Crystal	Symmetry	System	Functional	Remark	Result	experiment
TaWC (tantalum tungsten carbide)	P3m1, no. 156	-	DFT-PBEsol	-	elastic Debye temperature 463.8 K	-
SiSn	P3m1, no. 156	-	SCAN	doubtful: it includes the strain energy of another functional's geometry	formation energy 0.20 eV/atom	-
Rb3Mn2VO8 (rubidium manganese vanadium oxide)	P-3m1, no. 164	-	PBE+U	-	lattice constant a 5.732 Å; lattice constant c 7.969 Å	-
Sn3S5Se	P3m1, no. 156	-	r2SCAN+rVV10	-	volume 23.5 Å³/atom	-
SnGe (tin germanide)	F-43m, no. 216	-	DFT (LDA)	-	density of states at the Fermi level 0.037 states/eV per atom	-
Mn-Pt-Ni compound MnPt2Ni9	P4/mmm, no. 123	-	PET-OMat-S (machine-learned potential)	-	volume 11.8 Å³/atom	-
GeBiSbS4	-	two-dimensional crystal	DFT-PBE	-	electron affinity 4.89 eV	-
3C-AlN	-	-	DFT-PBE	-	Poisson's ratio (Hill average) 0.241; Vickers hardness (empirical estimate) 18.31 GPa; longitudinal speed of sound in a polycrystal 10.55 km/s; transverse speed of sound in a polycrystal 6.165 km/s; elastic Debye temperature 924.6 K	AlN (P63mc): Vickers hardness 12 GPa (ceramic, hot-pressed), longitudinal speed of sound 10.79 km/s (ceramic, average over several tests, plate impact tests); AlN (hexagonal, P63mc): Poisson's ratio 0.25 (ceramic), Debye temperature 950 K (from elastic constants, from polycrystalline elastic constants); AlN (wurtzite, P63mc): transverse speed of sound 6333 m/s
Sc3In2N5 (scandium indium nitride)	C2/m, no. 12	-	DFT-PBE	-	bulk modulus 181 GPa	-
NbMoSi4 (niobium molybdenum silicide)	Cmmm, no. 65	-	WC	-	density of states within about 0.2 eV of the Fermi level 0.284 states/eV per atom	-
spinel MgGa2O4	Fd-3m	+1.5% biaxial strain in the (001) plane	revPBE	-	volume 11.4 Å³/atom	-
SnO	-	sheet, +1% uniaxial strain along a shortest lattice vector, other dimensions held	WC	-	computed smallest direct gap 3.104 eV	-
cubic perovskite AlLaO3	-	-	DFT (LDA)	-	computed band gap 3.49 eV	AlLaO3 (R-3c): band gap 5.6 eV (single crystal, optical measurement)
Li3Mn2Ni2O8 (lithium manganese nickel oxide)	P-1, no. 2	-	DFT-r2SCAN	-	largest spin moment on one atom 2.910 μB	-
Co-Pt compound CoPt	Pm-3m, no. 221	-	MS2	doubtful: it includes the strain energy of another functional's geometry	formation energy 0.14 eV/atom	CoPt (P4/mmm): formation enthalpy -25 kJ/mol (thermochemical compilation)
MoW3Se5Te3	P3m1, no. 156	under biaxial strain of -0.5% in the (0001) plane	rev-vdW-DF2	-	lattice constant a 3.376 Å; lattice constant c 27.03 Å; density 8.869 g/cm³; mean distance to the nearest neighbour 2.610 Å; shortest distance from Te to its first shell of neighbours 2.720 Å; longest distance from Te to its first shell of neighbours 2.728 Å	-
Lu3Mn3Ga2Si (lutetium manganese gallium silicide)	P-6, no. 174	-	DFT-PBEsol	-	formation energy -0.37 eV/atom	-
Fe2Co3Pd3	Fmmm	-	MACE-MPA-0 (machine-learned potential)	-	shear modulus (Hill average) 83.50 GPa; Young's modulus (Hill average) 215.8 GPa	-
naquite (FeSi)	-	at 12 GPa	DFT-PBEsol	doubtful: the gap is so narrow that the bands may be crossed or inverted	computed band gap 0.12 eV	FeSi (B20, P213) at ambient pressure: band gap 0.06 eV (approximate value)
HfSiC2	P3m1, no. 156	-	DFT-PBE	doubtful	hole mass (harmonic mean over directions) 3.580 m_e	-
YScAl2O6 (yttrium scandium aluminum oxide)	P-3m1, no. 164	-	DFT-HSE06	-	computed smallest direct gap 5.792 eV	-
Nb4FeS8 (niobium iron sulfide)	F-43m, no. 216	-	DFT-r2SCAN	-	density of states within about 0.4 eV of the Fermi level 0.544 states/eV per atom; spin polarisation near the Fermi level -38.97 %; largest spin moment on one atom 3.522 μB	-
AlIn5P4As2	Cm, no. 8	-	PBE+D3(BJ)	-	hole mass (harmonic mean over directions) 0.112 m_e	-
β-Zr	Im-3m	at 1 GPa	DFT-PBE	-	density of states within about 0.2 eV of the Fermi level 1.786 states/eV per atom; mean Fermi velocity 4.055 10⁵ m/s	-
LaLuY2O6	Pm	-	DFT-PBEsol	-	volume 13.8 Å³/atom	-
WMoO6	Pmm2	-	MS2	-	computed smallest direct gap 0.784 eV	-
W-Al compound WAl4	I4/m, no. 87	under biaxial strain of +2.4% in the (100) plane	DFT-PBEsol	doubtful: the cells may differ in a second way, such as a distortion that only some of them made, so their differences needn't come from the stated change	density of states within about 0.2 eV of the Fermi level 0.368 states/eV per atom	-
Na3BaLuSe4	P-43m	+0.5% uniaxial strain along [001]	PET-MAD-S 1.6 (machine-learned potential)	-	volume 33.0 Å³/atom	-
ScGaSb2 (scandium gallium antimonide)	P3m1, no. 156	-	PET-OMAD-S+D3(BJ) (machine-learned potential)	-	volume 30.2 Å³/atom	-
galena (PbS)	Fm-3m, no. 225	under uniaxial strain of +1.6% in the [001] direction	GLLB-SC	-	electron effective mass 0.20 m_e	unstrained PbS (halite, Fm-3m): electron mass 0.16 m_e
Cu3Sr2O4Br2	I4/mmm, no. 139	under uniaxial strain of -1% in the [001] direction	DFT-PBEsol	-	lattice constant a 5.454 Å; lattice constant c 13.23 Å; density 4.977 g/cm³; mean distance to the nearest neighbour 2.271 Å; shortest distance from Sr to its first shell of neighbours 2.599 Å; longest distance from Sr to its first shell of neighbours 2.599 Å	unstrained Cu3Sr2O4Br2 (I4/mmm): a = 5.489, c = 13.306 Å (diffraction)
Co-Ni-Al compound Co4NiAl5	P4/m, no. 83	under biaxial strain of -1.2% in the (001) plane	TPSS	-	density of states within about 0.2 eV of the Fermi level 0.454 states/eV per atom; spin polarisation near the Fermi level 49.15 %; largest spin moment on one atom 0.375 μB	-